{"formula": "ordered ZnS₀.₆Se₀.₄", "sg": "R3m", "case": "ε = -2.25% along [0001], all other strain components zero", "xc": "mBJ", "electron effective mass [m0]": 0.24}
{"formula": "α-tellurium(IV) oxide", "sg": "P4₁2₁2", "case": "+2% [001] uniaxial strain", "lab value": "unstrained TeO2 (P41212): volume 14.66 Å³/atom (diffraction)", "xc": "TM", "mean atomic volume [Å3/atom]": 14.5}
{"formula": "PtRhNiAl₃", "sg": "Cmmm", "xc": "GGA-PBEsol", "theoretical band-gap energy [eV]": 0.00}
{"formula": "IrCo₆", "sg": "R3̄m", "xc": "GGA-PBEsol", "mean atomic volume [Å3/atom]": 11.2}
{"formula": "Hf₂ZrNbO₈", "sg": "C2/m", "xc": "TASK", "density of electronic states g(E) within roughly 0.4 eV on either side of the Fermi level [states/eV per atom]": 0.411}
{"formula": "CaMgTi₄O₁₀", "sg": "Amm2", "case": "ε = +1% along [001], all other strain components zero", "xc": "GGA-PBEsol", "theoretical Eg^dir [eV]": 2.771}
{"formula": "MgFeC₂O₆", "sg": "R3̄", "xc": "TASK", "maximum site-projected spin moment [Bohr magnetons]": 3.666}
{"formula": "ZrSnPtSe₆", "sg": "P3m1", "case": "(0001)-plane biaxial strain: +1%", "xc": "HSE06+D3", "theoretical Eg^dir [eV]": 1.375, "E(ε) − E(0) [meV per atom]": 2.700, "mean in-plane stress σ∥ (positive = tensile) [GPa]": 1.488}
{"formula": "WIr₄", "sg": "I4/m", "xc": "EV93", "density of electronic states g(E) within roughly 0.2 eV on either side of the Fermi level [states/eV per atom]": 0.850}
{"formula": "ZrTiPd2Si2", "sg": "R3m", "case": "+0.8% biaxial strain in the (11-20) plane", "xc": "HSE", "onset energy of strong light absorption (abs. coeff. 10/μm) [eV]": 1.984, "reflectance R at λ = 589 nm [%]": 50.61, "optical constant n at 589 nm": 5.723, "extinction coefficient κ (λ = 589 nm)": 1.073, "optical constant n at 193 nm": 2.019, "extinction coefficient κ (λ = 193 nm)": 2.167}
{"formula": "Pt₃Pd₂In", "sg": "Fddd", "case": "-3% (001) biaxial strain, out-of-plane dimension fixed", "xc": "GGA-PBEsol", "remark": "doubtful", "E(ε) − E(0) [meV per atom]": 47.55}
{"formula": "NiCuF6", "sg": "R-3", "xc": "r²SCAN", "remark": "doubtful", "formation energy from the elements [eV atom⁻¹]": -1.77}